First-principles data

beta-AlCl4Cu, S_{Cl} (site 1 of 4), 1 in 16 by PBEsol -> total spin magnetic moment of the cell 1.002 μ_B, largest atomic spin magnetic moment 0.273 μ_B
PdNi3 in R-3m, (11-20) surface, 6.4 Å film by vdW-DF2 (remark: doubtful: it includes the strain energy of another functional's geometry) -> surface energy 1.23 J m-2
TiTaW2 in F-43m, (110) surface, 4.5 Å film by EAM (force field) -> surface energy 2.06 J m-2
intermetallic CrIr2 (001) in Cmcm, 4.2 Å film by PET-OMat-S (machine-learned potential) -> surface energy 2.45 J m-2
MgGa2HfO6 (magnesium gallium hafnium oxide) in R3, V_{O}[0] (site 2 of 2), 40-atom cell by MS-PBEl -> calculated widest gap in the density of states around EF 3.138 eV, calculated energy of the lowest unoccupied state relative to the highest occupied state 3.138 eV
ZrMoGe (zirconium molybdenum germanide) in Pnma, (001) face, 16.6 Å film by r2SCAN -> mean nearest-neighbour distance 2.644 angstrom, slab thickness d between the centres of the outermost atoms 14.99 angstrom, closest atom–atom distance 2.560 angstrom
rock-salt PbSe in Fm-3m, V substituting for Pb, 1 in 16 by r2SCAN -> ΔE_sub 0.22 eV
intermetallic IrCo2NiAl4 in R-3m, Ge_{Al} (next to 6 Al, 4 Co, 3 Ir and 1 Ni), 1 in 16 by PBEsol -> N(E) within ~0.4 eV of EF 0.481 states/eV per atom, degree of spin polarisation around EF -7.50 %, total spin magnetic moment of the cell 4.923 μ_B, largest atomic spin magnetic moment 0.482 μ_B
Ba3O5Si in I4/mcm, Ru_{Si}, 1 in 4 by HSE06 -> ΔE_sub 8.24 eV
UCoP2 (uranium cobalt phosphide) in P4/nmm, (100) face, 5.5 Å film by PBEsol -> mean nearest-neighbour distance 2.392 angstrom, slab thickness d between the centres of the outermost atoms 3.796 angstrom, closest atom–atom distance 2.144 angstrom
kaolinite Al2H4O9Si2 by HSEsol -> calculated lowest direct bandgap 7.024 eV
intermetallic Ta2W3Mo2 in C2/m by PBEsol -> N(E) within ~0.4 eV of EF 0.537 states/eV per atom
Sc3ZrSn2N2 (scandium zirconium tin nitride) in P3m1, V_{Sn}[0] (next to 3 Sc, 6 Sn and 3 Zr), 32-atom cell, from the pure elements by HSE06 (remark: doubtful: it includes the strain energy of another functional's geometry) -> energy of formation 2.35 eV
KMnTe2 (potassium manganese telluride) in I-4m2, (100) face, 4.3 Å film by HSE06 (remark: doubtful: it includes the strain energy of another functional's geometry) -> surface energy 0.30 J m-2
LiSr3IrO6 (lithium strontium iridium oxide) in R-3c, Pd_{Ir}, 1 in 4 by HSE06 (remark: doubtful) -> total spin magnetic moment of the cell 2.999 μ_B, largest atomic spin magnetic moment 1.440 μ_B
HfTi3P2 (hafnium titanium phosphide) in I4mm, (100) face, 5.4 Å film by r2SCAN+SOC -> work function Φ 3.73 eV
intermetallic MgPd2Cu, thin film exposing the (110) face, about 11 Å thick, with Al for the outermost Cu by PBEsol -> mean nearest-neighbour distance 2.599 angstrom, vertical distance between the top and bottom atoms 9.082 angstrom, nearest-neighbour separation between a substitutional atom and the host film 2.574 angstrom
beta-YF3-type F3Yb (010), 13.5 Å film by PBEsol -> mean nearest-neighbour distance 2.197 angstrom, slab thickness d between the centres of the outermost atoms 12.61 angstrom, closest atom–atom distance 2.159 angstrom
TiMoC (titanium molybdenum carbide) in R3m, (11-20) face, 4.5 Å film by PBEsol -> N(E) within ~0.2 eV of EF 1.173 states/eV per atom
Cu2SiS3 in Fdd2, (010) surface, 16.5 Å film by r2SCAN+D3(BJ)-ATM (remark: doubtful: the result may owe much to the strain of another method's geometry) -> calculated lowest direct bandgap 1.534 eV [measured: bulk Cu2SiS3 (Cc): band gap = 2.56 eV (powder)]
Ba3Y2O6 (barium yttrium oxide) in I4/mmm by HSE06 -> calculated lowest direct bandgap 4.008 eV
LaMnAl11 in P-1, Hg substituting for Al (next to 10 Al), 1 in 22 by r2SCAN+rVV10 -> N(E) within ~0.4 eV of EF 0.434 states/eV per atom
Ru3Co3Ni2 in Pmm2 by PBEsol -> N(E) within ~0.4 eV of EF 1.270 states/eV per atom, degree of spin polarisation around EF -10.39 %, largest atomic spin magnetic moment 1.456 μ_B
intermetallic Rh2In9 in P21/c, Co_{Rh}, 1 in 8 by r2SCAN -> ΔE_sub 1.73 eV